According to GGA-PBEsol, Al1 Ca1 H1 Si1 (space group P3m1) (under biaxial strain of -3% in the (0001) plane, other dimensions fixed) (remark: doubtful: the gap is so narrow that the bands may be inverted) has a hole effective mass (harmonic mean over directions) of 0.256 m0. At the Tersoff (force field) level, hexagonal diamond Si shows a V/N of 20.0 Å^3/atom. Experiment gives Si (Fd-3m) a volume of 20.02 Å³/atom (diffraction).